Computed values

r2SCAN with spin-orbit coupling run on tetragonal Cd2GeSiAs4 in I-4, #82 finished: energy gap from the r2SCAN meta-GGA with spin-orbit interaction = 0.62 eV
r²SCAN run on monoclinic Cs2K4Fe2O5 in C2/m, #12 finished: volume = 21.1 Å³/atom [experiment: volume = 21.66 Å³/atom (diffraction)]